Computed values

| Compound | Symmetry | Case | experiment | Method | Result |
|---|---|---|---|---|---|
| YPd5Al2 | I4/mmm | (001) surface | - | r²SCAN | surface energy σ 1.62 J/m2 |
| Sc2Ti2O7 | C2/c | - | - | r2SCANh | calculated smallest valence-to-conduction band separation at the same k-point 4.25 eV; volumetric mass density 4.14 g/cm^3; signed distance to the hull of all other phases (positive above) 39 meV atom⁻¹ |
| Mn3AlC | Pm-3m | - | - | r²SCAN | bulk modulus B 116 GPa |
| BeZnPb2As4 | I-4 | - | - | r²SCAN | net magnetic moment μ 0.00 μB per atom |
| TiSnO4 | P-421m | temperature: 900, bands: hse06, carriers: holes, doping: 19 | - | r2SCAN's bands fitted to HSE06's (with spin-orbit coupling) | band gap used in the calculation (HSE06 with spin-orbit coupling) 3.47 eV |
| CuAlSiSe4 | I-4 | temperature: 300 | - | Boltzmann equation in the hybrid HSE06 | direction-averaged lattice thermal conductivity κ_lat at 300 K from the HSE06 phonon BTE 5.12 W m⁻¹ K⁻¹; lowest directional lattice thermal conductivity at 300 K from the Boltzmann transport equation with HSE06 4.60 W m⁻¹ K⁻¹; ratio of κL along the most conductive direction to that along the least conductive at 300 K (Boltzmann transport, HSE06) 1.34; avg. phonon linewidth/frequency (300 K, BTE, HSE06) 1.64 % |
| Ti2Pd3 | Cmcm | - | - | PBEsol | formation enthalpy -0.62 eV per atom |
| YIrSi | Pnma | (201) surface | - | r²SCAN | E_vac − EF 3.57 eV |
| Bi2SeS2 | R-3m | - | - | HSE06 | calculated smallest valence-to-conduction band separation at the same k-point 1.41 eV |
| arsenopyrite (iron sulfarsenide) | - | (100) surface, spin-unpolarized | - | r2SCAN+rVV10 | surface energy σ 1.44 J/m2 |
| Al2SnO4 | Ama2 | - | - | HSE06, on the structure from r2SCAN, of the electrons alone, at long wavelengths | birefringence Δn calculated with HSE06 0.089; refractive index n (HSE06) 1.835 |
| antiperovskite La3InO | Pm-3m | spin-orbit: if heavy | - | r²SCAN | r2SCAN resistivity of a square wire of width 8 nm at 300 K, including any spin-orbit correction 40.0 μΩ cm |
| Cd3ZnSe4 | I-42m | (110) surface | - | r²SCAN | surface energy σ 0.38 J/m2 |
| LaCuTeS | P2_1/c | - | - | r²SCAN | volumetric mass density 6.33 g/cm^3; signed distance to the hull of all other phases (positive above) -10 meV atom⁻¹; cohesion energy 4.77 eV per atom |
| CaV4S8 | F-43m | - | - | r²SCAN | net magnetic moment μ 0.46 μB per atom |
| Ag2CdGeTe4 | I-4 | - | - | HSE06 | calculated smallest valence-to-conduction band separation at the same k-point 0.84 eV; volumetric mass density 5.82 g/cm^3; signed distance to the hull of all other phases (positive above) -9 meV atom⁻¹ |
| LaVN3 | P1 | - | - | r2SCAN's bands fitted to HSE06's (with spin-orbit coupling) | band gap used in the calculation (HSE06 with spin-orbit coupling) 1.61 eV |
| Sc2CBi | P6_3/mmc | - | - | r²SCAN | formation enthalpy -0.78 eV per atom |
| SrSi6N8 | Imm2 | - | volume 11.64 Å³/atom (diffraction) | HSE06 | volume per atom 11.7 Å³ per atom |
| NiAs-type palladium antimonide | - | - | - | Eliashberg theory (on r2SCAN's linear response, with PBEsol's spin-orbit correction) | λ × mean-squared phonon energy 72.5 meV²; Allen-Dynes logarithmic average frequency ωln (r2SCAN, any SOC correction included) 9.3 meV |
| Mo9Se11 | P6_3/m | - | - | r²SCAN | volumetric mass density 5.96 g/cm^3; signed distance to the hull of all other phases (positive above) 52 meV atom⁻¹; cohesion energy 4.49 eV per atom; Fermi-level density of states 0.45 per eV per atom |
| AgZnInSe3 | Cm | - | - | r²SCAN | volume per atom 26.2 Å³ per atom |
| cadmium thiogermanate | Cc | - | - | perturbation theory (r2SCAN) | high-frequency dielectric constant used as input to AMSET 5.6 |
| SrGa2O4 | P21/c | - | - | r2SCANh | net magnetic moment μ 0.00 μB per atom |
| Ba2ZnAs2 | Ibam | - | - | derived from AMSET without the carriers' screening of phonons (r2SCAN's bands fitted to HSE06's, with spin-orbit coupling), and from the phonons' Boltzmann equation (r2SCAN+rVV10) | maximum n-type thermoelectric figure of merit at 600 K (κL scaled from 300 K) 0.32 |
| CsAg5Te4 | P2/c | - | - | r²SCAN | shear modulus of elasticity 10 GPa; elastic modulus 26 GPa |
| LaIrO5 | P-1 | - | - | r²SCAN | formation enthalpy -1.65 eV per atom |
| La2Be2GeO7 | P-42_1m | - | - | r²SCAN | bulk modulus B 152 GPa |
| Y4Ge3 | I-43d | - | - | r²SCAN | formation enthalpy -1.01 eV per atom |
| B2 MgTl | Pm-3m | - | - | the Boltzmann equation for a metal (r2SCAN, scaled by Ziman's formula, with PBEsol's spin-orbit correction) | r2SCAN Ziman electron-phonon resistivity at 77 K, SOC-corrected where applicable 2.78 μΩ cm |
| Cu3VSe2S2 | Cmm2 | - | - | r2SCAN, without spin-orbit coupling, averaged at 300 K, over all directions | direction-averaged hole mass 0.83 m_e |
| Ba2ScAs2 | Ibam | - | - | r²SCAN | bandwidth of hyperbolic dispersion 0.05 eV; C* 8; lightness in CIE L*a*b* colour space 58; a* (CIE 1976 L*a*b*) 0.00; CIE 1976 colour parameter b* -8; lowest principal plasma energy 0.78 eV |